We ran BEEF-vdW on chromium tribromide (CrBr3) (space group R-3) and found that its E_f is -0.85 eV atom⁻¹. In experiments on it, the formation enthalpy is -432.6 kJ/mol (298.15 K).

When hexagonal rhenium diboride is calculated with revTPSS, the E_f is -0.45 eV atom⁻¹.

We ran MS2 on NdPt2 (space group Fd-3m) and found that its E_f is -1.06 eV atom⁻¹. In experiments on it, the formation enthalpy is -293.8 kJ/mol, or -1.015 eV/atom (powder, direct synthesis calorimetry).

When C15 TaCo2 (space group Fd-3m) is calculated with revPBE, the E_f is -0.20 eV atom⁻¹.

We ran SCAN on strontium hydroxide (Sr(OH)2) (space group Pnma) and found that its E_f is -1.98 eV atom⁻¹. In the lab, Sr(OH)2 (Pnma) shows a formation enthalpy of -228.7 kcal/mol, or -1.983 eV/atom (298 K).

When K4Nb2S11 (space group Pca2_1) is calculated with PBE, the E_f is -0.93 eV atom⁻¹.

When CuCd(SeO3)2 (space group P2_1/c) is calculated with PBE0, the E_f is -0.90 eV atom⁻¹.

When B1 samarium monotelluride (4f electrons in the valence) is calculated with r2SCAN, the E_f is -1.95 eV atom⁻¹.

When α-sodium metavanadate is calculated with PET-OMATPES (a learned potential that was trained on r²SCAN), at its own relaxed structure and not DFT's, the E_f is -2.45 eV atom⁻¹. In experiments on it, the formation enthalpy is -1191.6 kJ/mol (monoclinic, 298 K).

We ran r2SCAN on Gd5Si3 (space group P6_3/mcm) and found that its E_f is -0.73 eV atom⁻¹.

We ran B3LYP on zircon-type scandium phosphate and found that its E_f is -3.13 eV atom⁻¹.

We ran revTPSS on ZnBr2 (space group I41/acd) (remark: it relaxed far from the starting structure) and found that its E_f is -0.87 eV atom⁻¹. When ZnBr2 (I41/acd) is measured, the formation enthalpy is -329.7 kJ/mol (tetragonal, 298 K).

We ran HSE06+D3 on Ba2InSbSe5 (space group Cmc2_1) and found that its E_f is -1.40 eV atom⁻¹.

We ran r²SCAN+rVV10 on RbCu2VS4 (space group Ama2) and found that its E_f is -0.97 eV atom⁻¹.

When Na2Mg(CO3)2 (space group R-3) is calculated with B3LYP, the E_f is -2.04 eV atom⁻¹.

When nickel tungstate (NiWO4) (space group P2/c) is calculated with LDA, the E_f is -1.95 eV atom⁻¹. Experiment gives it a formation enthalpy of -1128.4 kJ/mol (298 K).

When Bi6Cu3S10I (space group Pnma) is calculated with revPBE+D3, the E_f is -0.38 eV atom⁻¹.

We ran optB88-vdW on RbSn2Br5 (space group I4/mcm) and found that its E_f is -1.12 eV atom⁻¹.

When Ru3Sn7 (space group Im-3m) is calculated with r²SCAN+rVV10, the E_f is -0.21 eV atom⁻¹.

We ran vdW-DF2 on NaV2O4 (space group C2/c) and found that its E_f is -2.52 eV atom⁻¹.

When orthorhombic potassium thioantimonate is calculated with HSE06+D3, the E_f is -1.07 eV atom⁻¹.

When Ni2MnGa (space group Fm-3m) is calculated with BEEF-vdW, the E_f is -0.31 eV atom⁻¹. Experimentally, it has a formation enthalpy of -119.2 kJ/mol (298 K, direct reaction calorimetry).

When LiTi2O4 spinel is calculated with rev-vdW-DF2, the E_f is -3.03 eV atom⁻¹.

When D022 niobium trialuminide is calculated with r²SCANh, the E_f is -0.53 eV atom⁻¹.